DFT-HSE06 run on SrGa₄ [#69] finished: average volume per atom = 21.3 Å^3/atom [experiment: SrGa4 (I4/mmm): volume 21.22 Å³/atom (120 K, diffraction)]
EAM (force field) run on Ti2Au3 [C2/m] finished: isotropic shear modulus μ (Hill approximation) = 24.90 GPa, Hill-averaged Young's modulus = 70.20 GPa, νH = 0.410, aggregate compressional wave velocity VP = 3.563 km s⁻¹, vt (polycrystal) = 1.393 km s⁻¹, Debye temperature (elastic) = 180.1 K
DFT-PBEsol run on BaSrCu₂ [#123] finished: average volume per atom = 26.6 Å^3/atom
DFT-r2SCAN run on Os₃As₂ [#164], shear strain of +1.5% between the [0001] and [112̄0] directions (remark: without LO-TO splitting) finished: highest phonon wavenumber at q = 0 (without LO–TO splitting) = 280 cm^-1
DFT-r2SCAN run on Cu₂Zn₄AlSi [#187] finished: average volume per atom = 14.3 Å^3/atom
rMS-RPBEl run on Ti₄SiCN₂ [#25] finished: heat of formation = -0.70 eV atom⁻¹
HSE06+D3 run on Mg₂ZnI₆ [#12] finished: average distance from the Zn site to its 6 nearest neighbors = 2.860 angstrom
PET-OMat-S (machine-learned potential) run on Nb₂IrPt₅ [#139], -2% uniaxial deformation along [100] finished: E(ε) − E(0) = 5.689 meV/atom, longitudinal stress in uniaxial tension (+) or compression (−) = -6.044 GPa
PET-OMat-S (machine-learned potential) run on Mo₂PtRh [#65] finished: bulk modulus B = 265 GPa
PET-OMat-S (machine-learned potential) run on CoAu₂CuSn₂ [#71] (remark: not the ground state) finished: lowest Γ-point phonon frequency excluding acoustic modes (imaginary reported as negative) = 52.50 cm^-1
DFT-r2SCAN run on SnSi₃ [#8] finished: average volume per atom = 23.4 Å^3/atom
DFT-r2SCAN run on AuIn₂ [#140] finished: lowest Γ-point phonon frequency excluding acoustic modes (imaginary reported as negative) = 27.17 cm^-1